Calculated properties

wurtzite CdSe in P63mc, at 2 GPa; PET-OMAD-S (machine-learned potential); mean atomic volume 27.2 Å3/atom; vs measured: CdSe (P63mc) at ambient pressure: volume 28.05 Å³/atom (diffraction)
rocksalt magnesium sulfide in #225, pressure: 15 GPa; r2SCAN+D3(BJ); mean atomic volume 15.0 Å3/atom; vs measured: MgS (Fm-3m) at ambient pressure: volume 17.61 Å³/atom (diffraction)
beta-cristobalite silica in #122, under biaxial strain of -1% in the (001) plane; DFT-LDA; mean atomic volume 12.9 Å3/atom; vs measured: unstrained SiO2 (P3221): volume 12.56 Å³/atom (diffraction)
Zr2VCN2 in #156; r2SCAN meta-GGA; mean atomic volume 11.2 Å3/atom
BaTe3 (barium tritelluride) in #113; DFT (PBEsol); mean atomic volume 33.0 Å3/atom
B2 LaCd, pressure: 2 GPa; DFT (PBEsol); mean atomic volume 27.7 Å3/atom; vs measured: LaCd (Pm-3m) at ambient pressure: volume 29.89 Å³/atom (diffraction)
CsRbCl2 in P4/mmm; DFT-LDA; mean atomic volume 35.5 Å3/atom
CuAl in #221; DFT (PBEsol); mean atomic volume 12.9 Å3/atom; vs measured: CuAl (C2/m): volume 14.03 Å³/atom (diffraction)
diamond (carbon), pressure: 9 GPa; DFT (PBE); mean atomic volume 5.6 Å3/atom; vs measured: C (Fd-3m) at ambient pressure: volume 5.67 Å³/atom (303 K, diffraction)
maldonite (Au2Bi), pressure: 4 GPa; PET-OMAD-S (machine-learned potential); mean atomic volume 20.2 Å3/atom; vs measured: Au2Bi (Fd-3m) at ambient pressure: volume 20.87 Å³/atom (diffraction)
CrB-type calcium monosilicide, under biaxial strain of +0.8% in the (001) plane; PBE+D3; mean atomic volume 23.4 Å3/atom; vs measured: unstrained CaSi (Cmcm): volume 24.22 Å³/atom (diffraction)
TiN (titanium nitride), +1.2% strain applied along the [001] axis; MACE-MPA-0 (machine-learned potential); mean atomic volume 9.6 Å3/atom; vs measured: unstrained TiN (Fm-3m): volume 9.51 Å³/atom (diffraction)
O3-NaRhO2 in #166, under biaxial strain of +3% in the (11-20) plane; DFT (PBE); mean atomic volume 11.7 Å3/atom; vs measured: unstrained NaRhO2 (R-3m): volume 10.75 Å³/atom (diffraction)
Ga2PN in #156; DFT (PBE); mean atomic volume 16.5 Å3/atom
rock-salt NaF in Fm-3m, +2% uniaxial strain along [111]; PET-OMAD-S+D3(BJ) (machine-learned potential); mean atomic volume 12.1 Å3/atom; vs measured: unstrained NaF (Fm-3m): volume 12.49 Å³/atom (341 K, diffraction)
AlBNAs in R3m, at 4 GPa; DFT (PBEsol); mean atomic volume 12.1 Å3/atom
CdMgSSe in R3m; PET-OMAD-S (machine-learned potential); mean atomic volume 25.3 Å3/atom
2H-SnS2 in P-3m1; PET-OMat-S+D3(BJ) (machine-learned potential); mean atomic volume 22.6 Å3/atom
Ru2Pt in #164; r2SCAN meta-GGA; mean atomic volume 14.1 Å3/atom
CsK2Sb in Fm-3m, at 1.5 GPa; DFT (PBEsol); mean atomic volume 35.8 Å3/atom
HfTa2C3 in #139; PET-OMAD-S (machine-learned potential); mean atomic volume 11.3 Å3/atom
Ta3AlC in #221; SevenNet-l3i5 (machine-learned potential); mean atomic volume 15.5 Å3/atom
HfWC in P3m1; r2SCAN meta-GGA; mean atomic volume 14.0 Å3/atom
Ag2S in Pn-3m; DFT (PBEsol); mean atomic volume 25.2 Å3/atom; vs measured: Ag2S (P21/c): volume 17.97 Å³/atom (diffraction)